Computed values

Fe9ScY2 (R-3m, rhombohedral) by SevenNet-0 (machine-learned potential) -> E_f -0.16 eV/atom
InN2Ti6Tl (P4/mmm, tetragonal) by N12-SX -> computed electronic band gap 0.00 eV
Al3PAs2 (P-3m1) by DFT-r2SCAN -> cell volume per atom 17.4 A^3/atom
GeMnSe4 (P2/m, monoclinic), collinear AFM, moments changing sign from one (001) plane to the next by DFT-HSE06 -> computed electronic band gap 0.00 eV
As3Be4Cs (P4/mmm, tetragonal) by DFT-PBEsol -> single-crystal elastic constant C13 24.03 GPa, single-crystal elastic constant C33 76.77 GPa, single-crystal elastic constant C44 34.89 GPa, νH 0.203, vL (polycrystal) 4.693 km s⁻¹, S-wave velocity of the polycrystalline material 2.865 km s⁻¹
F3GaV (Pm-3m, cubic), under biaxial strain of -1% in the (001) plane by SevenNet-0 (machine-learned potential) -> cell volume per atom 14.8 A^3/atom
C14H10 (P2_1, monoclinic), at 3 gigapascals by HSE06+BSE -> Eb^exc of the direct-exciton ground state 0.751 eV, n(589 nm) with excitonic effects 2.199
hafnia (Pbcn, orthorhombic), uniaxially strained by +1.5% along [001], zero transverse strain by G0W0+BSE -> n(589 nm) with excitonic effects 2.143; vs experiment: unstrained HfO2 (phase not stated): refractive index = 2.08 (at 480 nm)
Co7Cu2Ru3 (P3m1, trigonal) by DFT-PBEsol -> magnetization M 0.84 μ_B/atom
Sr4Sb2S (I4/mmm) by DFT-r2SCAN -> ρ 4.006 g/cm3, mean nearest-neighbour distance 2.987 angstrom, lattice parameter along the a axis 5.475 angstrom, c 17.31 angstrom, ⟨d⟩ from the S site to its 5 NNs 2.804 angstrom
platinum(II) sulfide (Fm-3m, cubic) by SOGGA -> density of states N(E) averaged over approximately EF ± 0.2 eV 0.459 states/eV per atom, mean Fermi speed 10.90 10⁵ m/s, energy difference ΔE with respect to the P42/mmc phase 376.8 meV/atom
cadmium sulphide (R3m, rhombohedral), uniaxially strained by +3% along [1-100], zero transverse strain by PET-OMat-S+D3(BJ) (machine-learned potential) -> strain energy per atom 5.699 meV/atom, uniaxial stress (tension positive) 2.373 GPa
BN4PSi (R3, rhombohedral) by HSE06+BSE -> Eb^exc of the direct-exciton ground state 1.016 eV, spectral position of the lowest-energy bright exciton 5.096 eV, n(589 nm) with excitonic effects 1.986
V2Fe (P-3m1) by DFT-HSE06 (remark: doubtful: it includes the strain energy of another functional's geometry) -> E_f 0.17 eV/atom
C5H3I2N (Fmm2, orthorhombic), at 1 gigapascals by r2SCAN+D3(BJ) -> harmonic average of the effective mass of holes over crystal directions 0.885 m0
Hg2MgSe5Zn2 (R3m, rhombohedral) by PET-OMat-S (machine-learned potential) -> isotropic shear modulus μ (Hill approximation) 17.41 GPa, VRH Young's modulus 46.46 GPa, single-crystal elastic constant C11 69.75 GPa, single-crystal elastic constant C12 35.35 GPa, single-crystal elastic constant C13 32.07 GPa, single-crystal elastic constant C33 82.53 GPa
ZrIr2Co (P4/mmm) by DFT (LDA) -> cell volume per atom 14.1 A^3/atom
CSi7Sn4 (Pm, monoclinic), under biaxial strain of +2% in the (010) plane by DFT-PBEsol -> computed electronic band gap 0.00 eV
NbNi2 (Immm, orthorhombic), under +3.6% shear between [001] and [100] by BLYP -> density of states N(E) averaged over approximately EF ± 0.2 eV 0.717 states/eV per atom, mean Fermi speed 3.928 10⁵ m/s
C2Co6GaMg (Fm-3m, cubic), ISPIN = 1 by DFT-PBEsol -> cell volume per atom 10.2 A^3/atom
In3Al2P3As2 (R3m), -1.2% biaxial strain in the (0001) plane by DFT-PBEsol -> computed minimum vertical band gap 0.614 eV
bromine (C2/m, monoclinic), at 6 gigapascals by vdW-DF3-opt1 -> cell volume per atom 24.7 A^3/atom; vs experiment: Br (Cmce) at ambient pressure: volume = 32.25 Å³/atom (80 K, diffraction)
ScBi (R-3m), on the lattice of AmBi by DFT-PBEsol -> mean nearest-neighbour distance 3.187 angstrom, ⟨d⟩ from the Sc site to its 6 NNs 3.187 angstrom
Ru2Co7Ni (P3m1), at 20 GPa by DFT-r2SCAN -> density of states N(E) averaged over approximately EF ± 0.2 eV 0.829 states/eV per atom, near-EF spin polarization -31.91 %, maximum spin magnetic moment on a single atom 1.820 μ_B